Calculated properties

formula  space group  functional  mean atomic volume at T = 300 K from a machine-learned force field with lattice vibrations [Å^3/atom]  measured
La3Ag3Sb4  #220  a learned potential, at 300 K with vibrations, on a structure that the potential relaxed and DFT didn't  26.03  -
MgAl38SiSb40  #111  a learned potential, at 300 K with vibrations, on a structure that the potential relaxed and DFT didn't  29.02  -
Cs2SrVF6  #225  a learned potential, at 300 K with vibrations, on a structure that the potential relaxed and DFT didn't  18.16  -
CsAgSe  Cmcm  a learned potential, at 300 K with vibrations, on a structure that the potential relaxed and DFT didn't  35.46  -
LiTi2N3  Immm  a learned potential, at 300 K with vibrations, on a structure that the potential relaxed and DFT didn't  9.36  -
ScIn3S6  #163  a learned potential, at 300 K with vibrations, on a structure that the potential relaxed and DFT didn't  30.88  -
Pt4Cu3Sn  #166  a learned potential, at 300 K with vibrations, on a structure that the potential relaxed and DFT didn't  14.58  -
CaMgNi4  F-43m  a learned potential, at 300 K with vibrations, on a structure that the potential relaxed and DFT didn't  14.45  -
BaLa2ZnO5  #140  a learned potential, at 300 K with vibrations, on a structure that the potential relaxed and DFT didn't  15.36  volume 15.38 Å³/atom (diffraction)
MgAl6SiSb8  #111  a learned potential, at 300 K with vibrations, on a structure that the potential relaxed and DFT didn't  29.16  -
YPtAsO6  P312  a learned potential, at 300 K with vibrations, on a structure that the potential relaxed and DFT didn't  11.72  -
La4Mo6O19  I23  a learned potential, at 300 K with vibrations, on a structure that the potential relaxed and DFT didn't  12.55  -
CaBeSiO4  #82  a learned potential, at 300 K with vibrations, on a structure that the potential relaxed and DFT didn't  11.54  -
PON (phosphorus oxynitride)  #76  a learned potential, at 300 K with vibrations, on a structure that the potential relaxed and DFT didn't  12.01  -
Ti2Cu2B3  #63  a learned potential, at 300 K with vibrations, on a structure that the potential relaxed and DFT didn't  10.10  -
Re4Al3  I4/mmm  a learned potential, at 300 K with vibrations, on a structure that the potential relaxed and DFT didn't  14.18  -